Li2AgTlCl6 (space group R3), In substituting for Tl, 1 in 4 / PBEsol / substitution energy -1.70 eV
NiCuSb₂ (space group P3̄m1) / r²SCAN / volume 18.3 Å³/atom; vs measured: volume 18.26 Å³/atom (diffraction)
TaMo₅(112̄0) surface (space group P3̄m1), 8.9 Å film / r²SCAN / surface energy 3.02 J/m2
SnSiO₄ (space group Pmmm) / PBEsol / hole mass (harmonic mean over directions) 1.610 m_e
Zr6Al2P (space group P-62m) / r²SCAN / lattice constant a 7.589 Å / lattice constant c 3.694 Å / density 5.699 g/cm³ / mean distance to the nearest neighbour 2.818 Å / mean distance from Al to its 9 nearest neighbours 2.942 Å
SnGeSeTe (space group Pm) / rev-vdW-DF2 / calculated band gap 0.28 eV
SrTeH₂F₄ (space group P1̄) / SevenNet-0 (machine-learned potential) (remark: doubtful) / volume 22.8 Å³/atom
CrSb₃S₈ (space group R3̄m) / rVV10 / net moment 0.13 μB/atom
ZrRh₈Sb₂(001) surface (space group Immm), 12.1 Å film / HSE06 / calculated band gap 0.00 eV
Ti₂Ni₃Cu(112̄0) surface (space group P3̄m1), 8.3 Å film / LDA / surface energy 2.23 J/m2
Ca₂Ag₅Zn₂ (space group P4/mmm), Au incorporated on the Zn sublattice, 1 in 8 / LDA (remark: doubtful: it includes the strain energy of another functional's geometry) / substitution energy -0.41 eV
La₂PbI₂ (space group R3̄m), neutral Pb vacancy, 35-atom cell, from the pure elements / rVV10 / defect formation energy 2.63 eV
MgYSn2 (space group P4/mmm), neutral Sn-on-Y antisite, 32-atom cell / HISS / density of states within about 0.4 eV of the Fermi level 0.387 states/eV per atom
MgZn2Te3 (space group I-4m2), (100) surface, 10.9 Å film / LDA / electron affinity 3.85 eV
La₃Ga₂Ge₄ (space group C2/m) / PET-MAD-S 1.6 (machine-learned potential) (remark: without LO-TO splitting) / top optical phonon 206 cm-1
Rh₄Ni (space group R3̄m) / PBEsol / bulk modulus 279 GPa
MgTi₄Rh₅(110) surface (space group P4/mmm), 8.8 Å film / HSE06 / work function 4.40 eV
Fe7Ni2 (space group P-3m1) / r²SCAN / density of states within about 0.4 eV of the Fermi level 0.718 states/eV per atom / spin polarisation near the Fermi level -62.82 % / largest spin moment on one atom 2.908 μB
Zr₄TiIn₃ (space group I4/mmm) / r²SCAN / density of states within about 0.2 eV of the Fermi level 0.933 states/eV per atom
FeRhNi₂(100) surface (space group I4/mmm), 8.9 Å film / HSE12s / work function 4.10 eV
C14 Laves phase Na2Ba (space group P63/mmc) / r²SCAN / lattice constant a 7.405 Å / lattice constant c 11.91 Å; vs measured: a = 7.393, c = 11.999 Å (diffraction)
Ga₆NP₃As₂ (space group Pm), Zn incorporated on the Ga sublattice (site 5 of 6), 1 in 12 / r²SCAN+D3(BJ) / substitution energy 0.43 eV
Ti3VO8 (space group P2/m), Cl substituting for O (site 4 of 4), 1 in 32 / r²SCAN (remark: doubtful) / calculated widest gap near the Fermi level 0.955 eV
Chevrel-phase Mo₃Te₄ / PBEsol / calculated widest gap near the Fermi level 0.532 eV / calculated gap between filled and empty levels 0.000 eV; vs measured: band gap 0 eV (hR15, a metal, no gap)